We ran SevenNet-0 (machine-learned potential) on PAsO4 in Cmcm, #63 and found that its bulk modulus B0 is 81 GPa. When ordered Sc0.8In0.2N in Immm, #71 is calculated with SevenNet-0 (machine-learned potential), the bulk modulus B0 is 189 GPa. When LaMoGe3 in P6_3/mmc, #194 is calculated with MACE-MPA-0 (machine-learned potential), the bulk modulus B0 is 113 GPa. When In2Ga2AlN5 in C222 is calculated with GFN1-xTB (tight binding), the bulk modulus B0 is 90 GPa. When InGa2Al3P6 in Cm is calculated with GFN1-xTB (tight binding), the bulk modulus B0 is 71 GPa. We ran MACE-MPA-0 (machine-learned potential) on Ga4AlIn3P8 in R3m and found that its bulk modulus B0 is 76 GPa. We ran SevenNet-l3i5+D3(BJ) (machine-learned potential) on Sc5GaN6 in P2/m, #10 and found that its bulk modulus B0 is 210 GPa. We ran PET-OMAD-S (machine-learned potential) on GaSc4InN6 in C2/m, #12 and found that its bulk modulus B0 is 203 GPa. When Sc6Cr2CN in Fm-3m is calculated with PET-OMat-S (machine-learned potential), the bulk modulus B0 is 103 GPa. We ran rev-vdW-DF2 on tin(II) oxide in P4/nmm, #129 (cell parameters taken from PbO) and found that its bulk modulus B0 is 17 GPa. In experiments on SnO (P4/nmm), the bulk modulus is 35 GPa (powder, energy-dispersive X-ray diffraction under pressure). When ScTaFe2 in Fm-3m is calculated with DFT-r2SCAN, the bulk modulus B0 is 193 GPa. When Sr3ZrTi2O9 in P4/mmm, #123 is calculated with rigid-ion Morse (force field), the bulk modulus B0 is 173 GPa. When SnHf2O6 in C2 is calculated with DFT-PBEsol, the bulk modulus B0 is 4 GPa. We ran DFT (LDA) on ordered CdTe0.75Se0.25 in P-43m, #215 and found that its bulk modulus B0 is 49 GPa. When Sc2CS in R3m, #160 is calculated with PET-MAD-S 1.6 (machine-learned potential), the bulk modulus B0 is 79 GPa. We ran PBE+D3(BJ) on copper silver sulfide in Cmcm, #63 and found that its bulk modulus B0 is 52 GPa.